PBEsol gives LiCdH$_{2}$ [P4/mmm, No. 123] (P = 2.5 GPa) an average volume per atom of 11 Å3/atom.

PET-OMat-S+D3(BJ) (machine-learned potential) predicts that SnGe$_{3}$O$_{8}$ [Immm, No. 71] (-0.8% [010] uniaxial strain) has an average volume per atom of 10 Å3/atom.

SevenNet-l3i5 (machine-learned potential) gives SiGe$_{3}$ [P$\bar{4}$m2, No. 115] an average volume per atom of 23 Å3/atom.

vdW-DF gives Li$_{2}$LaBiS$_{4}$ [C2/m, No. 12] an average volume per atom of 24 Å3/atom.

PET-OMat-S (machine-learned potential) gives Rb2Sn2Cl3I3 [Pmmm] an average volume per atom of 42 Å3/atom.

r²SCAN gives Y$_{2}$Ga$_{3}$N$_{5}$ [I4/mmm, No. 139] an average volume per atom of 12 Å3/atom.

EAM (force field) predicts that hcp Au [P63/mmc] (started as hcp) has an average volume per atom of 17 Å3/atom. In the lab, it shows a volume of 17.77 Å³/atom (diffraction).

SevenNet-0 (machine-learned potential) predicts that Zn$_{3}$SSe$_{2}$ [P3m1, No. 156] has an average volume per atom of 22 Å3/atom.

PBE+D3(BJ) predicts that LiYZn$_{6}$P$_{5}$ [I4mm, No. 107] (P = 1 GPa) has an average volume per atom of 17 Å3/atom.

MACE-MPA-0 (machine-learned potential) predicts that LuAuAl [F-43m] has an average volume per atom of 23 Å3/atom.

MACE-MPA-0 (machine-learned potential) gives MgCd3Zn4O8 [P3m1] (+1% uniaxial strain along [0001]) an average volume per atom of 14 Å3/atom.

r²SCAN gives rocksalt lutetium bismuthide [Fm$\bar{3}$m, No. 225] an average volume per atom of 30 Å3/atom.